First-principles data

Cu6S5 (No. 148), no spin by r2SCAN meta-GGA -> volume per atom 16.8 A^3/atom
AcNi2Sb2 (No. 129) by r2SCAN meta-GGA -> volume per atom 21.2 A^3/atom
Zn2BeTe3 (Imm2) by HSE06 hybrid DFT -> volume per atom 26.6 A^3/atom
LiNiBe2 (No. 225) by r2SCAN meta-GGA -> volume per atom 9.2 A^3/atom
MoCrCoP3 (No. 186) by r2SCAN meta-GGA -> volume per atom 12.8 A^3/atom
silver tantalate (AgTaO3) (No. 15) by r2SCAN meta-GGA -> volume per atom 14.5 A^3/atom [measured: AgTaO3 (R3c): volume = 12.10 Å³/atom (diffraction)]
Li3YBi2 (P-3m1) by r2SCAN meta-GGA -> volume per atom 22.7 A^3/atom
scandium monogermanide (ScGe) (No. 63) by r2SCAN meta-GGA -> volume per atom 19.1 A^3/atom
TmCuNiMnO6 (No. 146) by r2SCAN meta-GGA -> volume per atom 10.3 A^3/atom
CsRbCu2Se2 (Amm2) by r2SCAN+rVV10 -> volume per atom 33.8 A^3/atom
Mn2PdAu (No. 139) by r2SCAN meta-GGA -> volume per atom 15.6 A^3/atom
LiI3 (No. 84) by r2SCAN meta-GGA -> volume per atom 45.3 A^3/atom